chalcopyrite AgGaS2 (I-42d) / AM05 (remark: without LO-TO splitting) / highest-frequency Γ mode without LO–TO splitting 346 1/cm; vs experimental value: highest zone-centre phonon 368 cm⁻¹ (a transverse E mode)
Nb3HfS6 (R-3) / MACE-MPA-0 (machine-learned potential) / shear modulus (VRH average) 29.34 GPa / polycrystalline Young's modulus (Hill) 73.18 GPa / C11 75.69 GPa / C12 22.45 GPa / C13 35.63 GPa / C33 106.8 GPa
dihafnium sulfide (Hf2S) (P63/mmc), +0.75% biaxial strain in the (0001) plane / MACE-MPA-0 (machine-learned potential) (remark: without LO-TO splitting) / highest-frequency Γ mode without LO–TO splitting 277 1/cm
As2OSeS (P1) / rVV10 / lowest optical-branch frequency at the BZ center (negative for an imaginary mode) 43.90 1/cm
In5GaP5As (P3m1), +2% biaxial strain in the (11-20) plane, other dimensions held / r²SCAN / calculated smallest direct gap 0.282 eV
Y2H2SeS3 (Pm), +1.5% uniaxial strain along [010], other dimensions held / DD-r2SCANH / calculated smallest direct gap 4.080 eV
Al3Ag2Sr (P6/mmm) / r²SCAN / mass per unit volume 5.272 g cm⁻³ / avg. NN distance r_NN 2.824 Å / lattice parameter along the a axis 5.630 Å / c-axis lattice parameter 4.410 Å / average Ag-site bond length (6 nearest neighbors) 2.739 Å
copper antimony ditelluride (CuSbTe2) (Pnma) / GGA-PBEsol / shear modulus (VRH average) 20.04 GPa / polycrystalline Young's modulus (Hill) 51.97 GPa / ν_H 0.297 / polycrystalline longitudinal sound velocity 3.249 km s⁻¹ / v_t (polycrystal) 1.747 km s⁻¹
lead(IV) oxide (PbO2) (C2/m) / N12 / electronic DOS in a window of about ±0.4 eV centered on the Fermi energy 0.444 states/eV per atom
AgNiMg2 (P4/mmm) / BEEF-vdW / electronic DOS in a window of about ±0.2 eV centered on the Fermi energy 0.474 states/eV per atom / average v_F 6.374 10⁵ m/s
HgNa3F6 (R3), at 16 GPa / BLYP (remark: doubtful: the average over energy may be far from the value at the Fermi level itself, and can even change the other way) / electronic DOS in a window of about ±0.2 eV centered on the Fermi energy 0.934 states/eV per atom
Cd5Zn (P-6m2) / GGA-PBEsol / lowest optical-branch frequency at the BZ center (negative for an imaginary mode) 26.89 1/cm
rocksalt zinc(II) oxide (Fm-3m) / DD-RSH-CAM / calculated energy band gap 3.57 eV; vs experimental value: ZnO (P63mc): band gap 3.4 eV (298 K)
Ga2InPAs2 (Cm) / PET-OMat-S (machine-learned potential) (remark: without LO-TO splitting) / highest-frequency Γ mode without LO–TO splitting 331 1/cm
Ca3PBrI2 (Pm) / GGA-PBEsol (remark: doubtful: it relaxed to a cell whose proportions differ from the given one's by over 8%) / calculated energy band gap 2.06 eV
BaSb (C2/m) / DFT-LDA / electronic DOS in a window of about ±0.2 eV centered on the Fermi energy 0.275 states/eV per atom / average v_F 2.866 10⁵ m/s